Calculated properties

Task: estimate the r²SCAN result for zincblende GeSi in F-43m, No. 216 (remark: without LO-TO splitting).
Answer: highest-frequency Γ mode without LO–TO splitting 416 cm^-1
As measured, Si0.5Ge0.5 (diamond-type random alloy, Fd-3m) has a highest zone-centre phonon of 490 cm⁻¹ (film, 300 K, Raman scattering).

Task: estimate the r²SCAN result for Ba3CaSb2O9 in C2/c (remark: without LO-TO splitting).
Answer: highest-frequency Γ mode without LO–TO splitting 765 cm^-1

Q: What does r2SCAN+U give for Mg2Co3O8 in P-1, No. 2 (remark: without LO-TO splitting)?
A: The highest-frequency Γ mode without LO–TO splitting is 711 cm^-1.

Q: What does r²SCAN give for NASICON-type NaSn2(PO4)3 in R-3, No. 148 (remark: without LO-TO splitting)?
A: The highest-frequency Γ mode without LO–TO splitting is 1217 cm^-1.

Task: estimate the r2SCAN+rVV10 result for Zn4TeSe3 in R3m, No. 160 (remark: without LO-TO splitting).
Answer: highest-frequency Γ mode without LO–TO splitting 239 cm^-1

Q: What does r²SCAN give for Ba6Ru3O14 in P3, No. 143 (remark: without LO-TO splitting)?
A: The highest-frequency Γ mode without LO–TO splitting is 805 cm^-1.

Task: estimate the r2SCAN+U result for Zn2V3O8 in C2/m, No. 12 (remark: without LO-TO splitting).
Answer: highest-frequency Γ mode without LO–TO splitting 723 cm^-1

Task: estimate the r²SCAN result for Ba2V2O7 in C2/m, No. 12 (remark: without LO-TO splitting).
Answer: highest-frequency Γ mode without LO–TO splitting 908 cm^-1

Q: What does r2SCAN+rVV10 give for MgHgSn2P4 in I-4 (remark: without LO-TO splitting)?
A: The highest-frequency Γ mode without LO–TO splitting is 371 cm^-1.

Q: What does PBEsol+U give for Y3BiRu4O14 in R-3m, No. 166 (remark: without LO-TO splitting)?
A: The highest-frequency Γ mode without LO–TO splitting is 706 cm^-1.

Task: estimate the r²SCAN result for Sr3GdRhO6 in R-3c, No. 167 (remark: without LO-TO splitting).
Answer: highest-frequency Γ mode without LO–TO splitting 570 cm^-1

Q: What does r²SCAN give for Na4Li5(BO3)3 in C2/c, No. 15 (remark: without LO-TO splitting)?
A: The highest-frequency Γ mode without LO–TO splitting is 1345 cm^-1.